Within r2SCAN, CaMn₃O₁₂Sr₃Ti in Pma2 is found to have a T_N of 95 K, a mean-field estimate of the ordering temperature of 189 K, a T_CW of -281 K, a width of the magnon spectrum of 43 meV, a max. magnon speed of 12 km s⁻¹ and a minimum magnon velocity v_min of 6.9 km s⁻¹.
The 197Au Mössbauer spectrum of AgAu₂Hf in Pmmn was studied in r2SCAN, where its Au quadrupole splitting equals 0.81 mm/s, its gold electric field gradient (V_zz) equals 7.64 ×10²¹ V/m² and its Au quadrupolar asymmetry parameter η_Q equals 0.16.
Within r²SCAN with hybrid band edges, amorphous Ca0.8Si0.2O1.2 on Si (remark: a learned potential made the glass; this method failed its lab check) is found to have a conduction band offset (insulator relative to the semiconductor) of 1.856 eV.
Within r2SCAN, Fe₃Ir₃Rh in P6₃/m is found to have an Ir NQCC (absolute value) of 37.8 MHz and a highest nuclear quadrupole resonance frequency of iridium of 19.7 MHz.
Al₂AuCuSe₄ in I-42m was studied in r2SCAN, where its gold electric field gradient (V_zz) equals -5.51 ×10²¹ V/m² and its Au quadrupolar asymmetry parameter η_Q equals 0.00.
The 197Au Mössbauer spectrum of AuLa₈Pt₅ in I-4 was studied in r2SCAN, where its Au quadrupole splitting equals -1.39 mm/s, its gold electric field gradient (V_zz) equals -13.1 ×10²¹ V/m² and its Au quadrupolar asymmetry parameter η_Q equals 0.00.
Within r2SCAN, C₃CoN₃Sr₃ in P6₃/m (at a temperature of 300 K) is found to have a percent of heat-carrying phonon scattering due to four-phonon processes of 13 and a wave-like tunneling share of κ_L in percent of 8.
V2MoMn3 in P4/mmm was studied in r2SCAN, where its universal anisotropy factor A_U equals 0.38.
Within r2SCAN, the point defect V(Pt)× in B19 MoPt (under platinum-rich conditions) (remark: ends as Mo on Pt's site, 4.8 Å from a vacancy of Mo) is found to have a formation energy E_f of 2.78 eV.
Within r2SCAN, IrSb₂ in Pnnm is found to have an iridium electric field gradient (V_zz) of 24.9 ×10²¹ V/m², an Ir quadrupolar asymmetry parameter η_Q of 0.31, an Ir NQCC (absolute value) of 492 MHz and a highest nuclear quadrupole resonance frequency of iridium of 250 MHz.
Within r²SCAN+rVV10, Ba4As2Cl in R-3m is found to have a magnetization M of 0.00 μ_B/atom.
Within r2SCAN, Co₂Y₄Zn₃ in P2/m is found to have a mean Co spin moment together with the spin it induces in its surroundings of 0.69 μB.
Within HSE06, F₁₂HgRb₆ in R-3 is found to have a computed band-gap energy of 0.89 eV.
Within r²SCAN+SOC, Br₂Mg in R-3m is found to have an energy separation between the VBM and the split-off band of 0.55 eV.
Within r²SCAN with HSE06 band edges, the point defect Gd(Ag) in AgGeO₅Sb in C2/c (under the most favorable growth conditions for the defect) (remark: further charges may be stable) is found to have a formation energy in the +2 charge state with the Fermi level at the valence band maximum of -2.10 eV.
AuPd₁₂Pt₅ in C2/m was studied in r2SCAN, where its gold electric field gradient (V_zz) equals 0.76 ×10²¹ V/m², its Au quadrupolar asymmetry parameter η_Q equals 0.25, its Au NQCC (absolute value) equals 10.0 MHz and its highest nuclear quadrupole resonance frequency of gold equals 5.07 MHz.
Within r²SCAN+rVV10, Br₅CoLa₄ in C2/m is found to have a formation enthalpy of -1.61 eV/atom.
Cs₃O₂Pd in Pnnm was studied in r²SCAN+rVV10, where its average atomic basin volume of cesium from Bader analysis equals 35.1 Å3, its average atomic basin volume of palladium from Bader analysis equals 30.9 Å3 and its average atomic basin volume of oxygen from Bader analysis equals 16.5 Å3.
The 193Ir Mössbauer spectrum of YSc2Ir in Cmcm was studied in r2SCAN, where its Ir quadrupole splitting equals 3.78 mm/s, its iridium electric field gradient (V_zz) equals 21.3 ×10²¹ V/m² and its Ir quadrupolar asymmetry parameter η_Q equals 0.98.
Within r2SCAN, the point defect V(Ge)× in Cu₂GeS₃ in Imm2 (under germanium-rich conditions) is found to have an unrelaxed formation energy E_f of 2.48 eV.
Within r2SCAN, O₄Rh₂Sr in I4₁ is found to have a density of states at the Fermi level of 0.32 per eV per atom.
AsCa₅Sn₂ in I4/mcm was studied in r2SCAN, where its magnetization M equals 0.00 μ_B/atom.
Within r2SCAN, CaPdIrO6 in P-31c is found to have an Ir NQCC (absolute value) of 183 MHz and a highest nuclear quadrupole resonance frequency of iridium of 91.7 MHz.
Within G0W0 and the Bethe-Salpeter equation, for the lowest exciton, which may be dark or indirect, zircon-type LuVO4 in I41/amd (on the r2SCAN structure) is found to have a computed E_g,opt of 4.13 eV. Experimentally, LuVO4 (I41/amd) has a band gap of 3.79 eV (normal-incidence reflectance maximum).
Within r²SCAN+SOC, Ca2MgMn2O8·2H2O in P-1 is found to have an orbital contribution to the Mn magnetic moment with spins oriented along [1 0.20 −0.27] of -0.020 μB and an orbital contribution to the Mn magnetic moment with spins oriented along [0.65 1 0.94] of -0.018 μB.
Within r2SCAN, Ga₂PtZn in Cmcm is found to have a platinum electric field gradient (V_zz) of 17.7 ×10²¹ V/m² and a Pt quadrupolar asymmetry parameter η_Q of 0.76.
Within r²SCAN with HSE06 band edges, the point defect Fᵢ in hexagonal F₃MgRb (under the most favorable growth conditions for the defect) is found to have a formation energy in the +1 charge state with the Fermi level at the valence band maximum of 0.78 eV.
The point defect V(Ge)× in wurtzite-stannite Cu₂GeHgS₄ in Pmn2₁ (under germanium-rich conditions) was studied in r2SCAN (remark: ends as Cu on Ge's site beside a vacancy of Cu), where its formation energy E_f equals 1.91 eV.
Holes in 2-MnP4 in P-1 was studied in HSE06+SOC, where its absolute Seebeck coefficient S(T = 300 K) at doping level N = 1e+18 cm⁻³ equals 622 uV/K, its absolute Seebeck coefficient S(T = 300 K) at doping level N = 1e+19 cm⁻³ equals 425 uV/K, its absolute Seebeck coefficient S(T = 300 K) at doping level N = 1e+20 cm⁻³ equals 242 uV/K and its absolute Seebeck coefficient S(T = 300 K) at doping level N = 1e+21 cm⁻³ equals 100 uV/K.
Within r2SCAN, Ga₂MgSr₂ in P4/mbm is found to have a plasma energy of 3.69 eV, a Fermi velocity v_F (rms) of 4.64 ×10⁵ m/s, a resistivity–mean free path product (ρλ) of 18.0 ×10⁻¹⁶ Ω m², a minimum plasma energy ħω_p of 3.06 eV, a max. plasma freq. of 3.96 eV and a ρλ product along the best axis of 16.6 ×10⁻¹⁶ Ω m².
Se₄TeZn₅ in I-4m2 was studied in HSE06+SOC, where its intrinsic a-axis conductivity per unit relaxation time (σ_a/τ) at T = 900 K equals 4.3e-05 ×10¹⁸ per Ω m s and its σ_cc/τ at zero doping and T = 900 K equals 3.5e-05 ×10¹⁸ per Ω m s.
Within r²SCAN+SOC, p-type conduction in La₂O₇Ti₂ in P2₁ (remark: The holes are so heavy that they may hop rather than move in bands, which the calculation assumes) is found to have a maximum PF/τ at 600 K of 6.1 ×10¹⁰ W/(m K² s) and a maximum PF/τ at 900 K of 6.5 ×10¹⁰ W/(m K² s).